Simulation summary

Within HSE12s, NaCuS in #194 is found to have an average volume per atom of 18.0 A^3/atom.
Cs2Na2OIBr in #107 was studied in MACE-MPA-0 (machine-learned potential), where its average volume per atom equals 33.8 A^3/atom.
Within rSCAN, Mg2Cu6B in #225 is found to have an average volume per atom of 12.5 A^3/atom.
Within rigid-ion Morse (force field), MgZnO2 in #160 (at 2.5 GPa) is found to have an average volume per atom of 11.7 A^3/atom.
In the lab, unstrained In2O3 (R-3c) shows a volume of 12.61 Å³/atom (diffraction). In2O3 in #60 (biaxial ε∥ = -1.5%, (010) plane) was studied in GGA-PBEsol, where its average volume per atom equals 12.1 A^3/atom.
When ZrSiO4 (I41/amd) is measured, the volume is 10.94 Å³/atom (diffraction). ZrSiO4 in #186 was studied in rigid-ion Morse (force field), where its average volume per atom equals 24.4 A^3/atom.
As measured, Nb3Rh (Pm-3n) has a volume of 16.73 Å³/atom (diffraction). Within GGA-PBEsol, A15 Nb3Rh is found to have an average volume per atom of 16.6 A^3/atom.
Experimentally, ScPd (Pm-3m) has a volume of 17.69 Å³/atom (diffraction). Within DFT-LDA, ScPd in #221 is found to have an average volume per atom of 16.8 A^3/atom.
Within GGA-PBEsol, KNa2AsO4 in #121 is found to have an average volume per atom of 15.1 A^3/atom.
TlGa2Al3As6 in P3m1 was studied in r²SCAN, where its average volume per atom equals 24.0 A^3/atom.
Within PET-MAD-S 1.6 (machine-learned potential), In2Ga2AlAs5 in #160 is found to have an average volume per atom of 25.1 A^3/atom.
Within GGA-PBEsol, SrMn2Bi2 in #164 (remark: not the ground state) is found to have an average volume per atom of 28.4 A^3/atom.